DFT results

A sheet of Mg2SnSe6S was studied in HSE (remark: doubtful), where its electron affinity (EA) equals 4.34 eV.
Within GGA-PBE, huebnerite MnWO4 (FM ordering) is found to have a net spin moment of 0.83 μB/atom.
Within GGA-PBE, LuIn3O6 (space group Cm) is found to have an average volume per atom of 13.9 Å3/atom.
beta-ZrMo2O8 (+2% uniaxial strain parallel to [100]) was studied in GGA-PBE, where its average volume per atom equals 13.5 Å3/atom. Experimentally, unstrained ZrMo2O8 (C2/c) has a volume of 13.00 Å³/atom (diffraction).